Calculated properties

- orthorhombic FeCo6Ni2 (110) surface [Immm], 9.3 Å slab: DFT-LDA net magnetization 1.57 Bohr magnetons per atom
- tetragonal NpPd2Ge2 (100) surface [I4/mmm], 4.1 Å slab: HISS net magnetization 0.84 Bohr magnetons per atom
- MnCr2TaO8 [Cmmm], (010) surface, 9.6 Å film: DFT (PBEsol) (remark: not the ground state) net magnetization 0.65 Bohr magnetons per atom
- Pt4Ni4Ga [I4/mmm], (100) surface, 7.8 Å film: DFT-LDA (remark: doubtful) net magnetization 0.24 Bohr magnetons per atom
- monoclinic Fe2Ir4Pt3 [C2/m]: r2SCAN meta-GGA (remark: not the ground state) net magnetization 0.89 Bohr magnetons per atom
- Fe3Pt, (100) surface slab, ca. 7 Å thick: r2SCAN meta-GGA net magnetization 2.38 Bohr magnetons per atom
- orthorhombic FeNi5Pt8In2 [Fmmm]: r2SCAN meta-GGA net magnetization 0.60 Bohr magnetons per atom
- Tb2Ni2Sn [P4/mbm]: DFT (PBEsol) net magnetization 2.42 Bohr magnetons per atom
- Mn2AsSb [P-6m2]: r2SCAN meta-GGA net magnetization 1.88 Bohr magnetons per atom
- cubic Nb2CrMn (110) surface [Fm-3m], 10.8 Å slab: r²SCAN+rVV10 net magnetization 0.52 Bohr magnetons per atom
- ilmenite-type CoTiO3 (0001) surface, 4.6 Å slab: r2SCAN meta-GGA net magnetization 0.60 Bohr magnetons per atom
- tetragonal Pd5Ni [P4/mmm]: DFT-LDA net magnetization 0.37 Bohr magnetons per atom
- tetragonal Fe5GaAl4 (110) surface [P4/mmm], 6.0 Å slab: r2SCAN meta-GGA net magnetization 1.26 Bohr magnetons per atom
- hexagonal Mn2IrN (11-20) surface [P-6m2], 9.2 Å slab: DFT (PBEsol) (remark: doubtful) net magnetization 0.22 Bohr magnetons per atom
- orthorhombic Mn2Pt5Zn (100) surface [Pbam], 5.4 Å slab: HSE06 hybrid DFT net magnetization 1.15 Bohr magnetons per atom
- tetragonal HfTiMnRh (110) surface [P4mm], 8.7 Å slab: r²SCAN+rVV10 (remark: doubtful) net magnetization 0.32 Bohr magnetons per atom
- orthorhombic VW3O8 [Immm]: r2SCAN meta-GGA net magnetization 0.07 Bohr magnetons per atom
- orthorhombic Gd2B3C2 (010) surface [Cmmm], 6.8 Å slab: r²SCAN+SOC net magnetization 2.05 Bohr magnetons per atom
- tetragonal Fe3Co2 (001) surface [I4/mmm], 14.1 Å slab: DFT (PBEsol) net magnetization 2.34 Bohr magnetons per atom
- NaCoF3 [Cmcm], (110) surface, 8.5 Å film: r²SCAN+rVV10 net magnetization 0.60 Bohr magnetons per atom
- Co2PtNi3 [R-3m], (0001) surface, 18.5 Å film: DFT (PBEsol) net magnetization 0.99 Bohr magnetons per atom
- MnP-type FeAs [Pnma]: DFT (PBEsol) (remark: not the ground state) net magnetization 0.24 Bohr magnetons per atom
- tetragonal Tb2Pd2In [P4/mbm]: DFT (PBEsol) net magnetization 2.37 Bohr magnetons per atom; vs measured: saturation moment per atom = 3.82 μB (in a saturating field, 2 K, magnetisation up to 14 T along the easy c axis)
- hexagonal FrMnBr3 (10-10) surface [P63/mmc], 19.8 Å slab: HSE12s (remark: not the ground state) net magnetization 1.00 Bohr magnetons per atom